Simulation summary

r²SCAN gives Li at the Ga position (5-fold site) in La2Au4ZnGa3 (space group P-4m2) (1 of 12 replaced) a unit-cell parameter a of 4.480 Å, a c-axis length of 10.35 Å, an average distance from the impurity site to the 5 nearest atoms of 2.596 Å and an atomic volume change ΔΩ/Ω_0 of -0.094 %.
r²SCAN gives Bi at the Al position in 211 MAX phase Nb2AlC (1 of 8 replaced) a unit-cell parameter a of 3.129 Å, a c-axis length of 13.97 Å, an average distance from the impurity site to the 12 nearest atoms of 3.030 Å and an atomic volume change ΔΩ/Ω_0 of 1.645 %.
Measurements on Cu2FeSnS4 (I-42m) find a = 5.443 Å (tetragonal (stannite)). r²SCAN gives stannite Cu2FeSnS4 (remark: not the ground state) a unit-cell parameter a of 5.446 Å and a c-axis length of 10.62 Å.
Experiment gives BiB2O4F (P32) a = 6.715, c = 6.469 Å (diffraction). HSE06 predicts that BiB2O4F (space group P32) has a unit-cell parameter a of 6.755 Å and a c-axis length of 6.459 Å.
Experiment gives BaNiO3 (P63mc) a = 5.631, c = 4.808 Å (diffraction). PBEsol predicts that BaNiO3 (space group P63mc) has a unit-cell parameter a of 5.607 Å, a c-axis length of 4.789 Å, a D_calc of 6.215 g/cm3, a mean nearest-neighbour distance of 2.058 Å and a mean interatomic distance between nickel and its 6 nearest neighbouring atoms of 1.871 Å.
r²SCAN gives In2GaP3 (space group Pmn21) a unit-cell parameter a of 4.063 Å, a lattice constant b of 12.26 Å and a c-axis length of 5.737 Å.
Experimentally, Na3LiWO5 (P-1) has b = 6.025, c = 5.638 Å (single crystal, single-crystal X-ray diffraction, on the paper's own axes). HSE06 gives Na3LiWO5 (space group P-1) a unit-cell parameter a of 5.631 Å, a lattice constant b of 5.981 Å and a c-axis length of 7.646 Å.
r²SCAN predicts that ordered Ta0.75Nb0.25Ru (space group P4/mmm) has a unit-cell parameter a of 3.044 Å and a c-axis length of 27.34 Å.